Calculated properties

| crystal | symmetry | case | theory | remark | result | expt. |
|---|---|---|---|---|---|---|
| B20 manganese monosilicide | - | - | PBE | - | net moment 0.5 μB per atom | saturation moment per atom 0.2 μB (magnetization measurement) |
| Fe$_3$Y | R$\bar{3}$m, #166 | +1.5% uniaxial strain along [0001] | PBEsol | - | volume 14 Å³ per atom | - |
| VWO$_4$ | P2$_1$/c, #14 | - | PBE | - | lattice constant a 5.569 Å; lattice constant b 4.734 Å; lattice constant c 5.608 Å; density 7.509 g/cm³; mean distance to the nearest neighbour 1.969 Å; β of the conventional cell 116.6 ° | - |
| Hf$_4$CN$_3$ | I4/mmm, #139 | - | PBEsol | - | volume 12 Å³ per atom | - |
| lithium iron(III) pyrophosphate | P2$_1$, #4 | -2% uniaxial strain along [001] | PBE | not the ground state | lattice constant a 4.945 Å; lattice constant b 8.302 Å; lattice constant c 6.902 Å; density 2.921 g/cm³; mean distance to the nearest neighbour 1.612 Å; shortest distance from P to its first shell of neighbours 1.520 Å | LiFeP2O7 (P21): a = 4.823, b = 8.081, c = 6.942 Å (powder, diffraction, on the paper's own axes) |
| AlCuNi | F$\bar{4}$3m, #216 | on the lattice of RuCuAl | WC | - | density of states within about 0.2 eV of the Fermi level 0.564 states/eV per atom; mean Fermi velocity 6.893 10⁵ m/s; largest spin moment on one atom 0.000 μB | - |
| perovskite-type Mn$_4$C | Pm$\bar{3}$m, #221 | - | PBE | doubtful | volume 11 Å³ per atom | - |
| TaNbN2 | P-6 | -0.5% biaxial strain in the (0001) plane | LAK | - | calculated band gap 0.0 eV | - |
| LiGaHf2O6 | P4/mmm | on the lattice of LiGaTi2O6 | PBE | - | mean distance to the nearest neighbour 2.069 Å; mean distance from the Hf site to its 6 nearest neighbours 1.944 Å | - |
| RuNi3CuAl5 | P4mm | +1.2% shear strain between [100] and [001] | rev-vdW-DF2 | - | density of states within about 0.2 eV of the Fermi level 0.329 states/eV per atom; energy relative to the unstrained cell 0.553 meV/atom; shear stress 1.200 GPa | - |
| Ta$_2$LuLaO$_8$ | C2, #5 | - | PBE | - | density 8.549 g/cm³; mean distance to the nearest neighbour 1.984 Å; lattice constant a 7.103 Å; lattice constant b 11.21 Å; lattice constant c 5.124 Å; β of the conventional cell 130.1 ° | - |
| 14H-SiC | P3m1 | -3.6% biaxial strain in the (0001) plane, other dimensions held | GLLB-SC | - | calculated band gap 2.8 eV | unstrained SiC (6H, P63mc): band gap 3.02 eV |
| InCuF$_2$Cl$_2$ | P4mm, #99 | - | LDA | - | volume 15 Å³ per atom | - |
| CdAs | Pbca, #61 | - | PET-OMAD-S (machine-learned potential) | - | volume 23 Å³ per atom | - |
| CuAu-ordered Al$_{0.5}$Ga$_{0.5}$As | - | -1.5% biaxial strain in the (110) plane | PBE | without LO-TO splitting | top optical phonon 363 cm⁻¹ | - |
| AgCu | P3m1 | - | LDA | - | density of states within about 0.2 eV of the Fermi level 0.273 states/eV per atom; mean Fermi velocity 11.60 10⁵ m/s | - |